Compound & Symmetry & Case & lab value & Method & Result \\
\hline
Si3C & P3m1 & at 6 GPa & - & DFT-r2SCAN & volume strain ε_V -4.613 % \\
As2BrCa4I & R-3m, No. 166 & - & - & DFT (LDA) & lowest zone-center optical phonon frequency (negative if imaginary) 51.52 cm^-1 \\
Ba6MoO12W & R-3, No. 148 & - & - & DFT-HSE06 & computed bandgap 4.00 eV \\
CdP2 & Pna21, No. 33 & ε_[010] = -1%, uniaxial & unstrained CdP2 (P43212): band gap = 2.06 eV (single crystal, 300 K) & r2SCAN50 & computed minimum direct band gap 4.648 eV \\